Computed values

Within SCAN, an ultrathin sheet of orthorhombic Ge$_2$SSe [#26] (1-layer slab) is found to have an ionization potential of 4.8 eV. As measured, Ge2SSe (alloy, Pnma) has an ionisation energy of 5.6 eV (XPS).
Within rev-vdW-DF2, a V$_{\mathrm{Se}}^{0}$ center (next to 3 W) in trigonal WTaSe$_2$Te$_2$ [#156] (24 atoms per supercell, pure elements as reference) is found to have a formation energy of 3.6 eV.
Within EAM (force field), a (11$\bar{2}$0)-oriented trigonal AlCuNi surface [#156] (d$_{slab}$ = 4.0 Å) is found to have a surface energy of 1.6 J/m2.
monoclinic strontium sulfite (SrSO$_3$) [#11] was studied in PBE, where its volume equals 15 Å³/atom.
Within r2SCAN, rhombohedral Ti$_2$CdZnO$_6$ [#146] is found to have a theoretical widest gap near the Fermi level of 3.577 eV and a theoretical gap between filled and empty levels of 3.577 eV.
An As$_{\mathrm{Se}}$ center (site 1 of 3) in trigonal PtSnSSe$_3$ [#156] (1/12 substitution) was studied in r²SCAN+D3(BJ)-ATM (remark: doubtful: it includes the strain energy of another functional's geometry), where its substitution energy equals 0.7 eV.
trigonal Al$_2$B$_2$PN$_3$ [#156] was studied in PET-OMat-S (machine-learned potential), where its elastic constant C44 equals 67.31 GPa and its highest zone-centre vibration of the computed cell equals 1072 cm⁻¹.
a (11$\bar{2}$0)-oriented trigonal GaInNAs surface [#156] (d$_{slab}$ = 3.8 Å) was studied in PBE, where its surface energy equals 0.4 J/m2.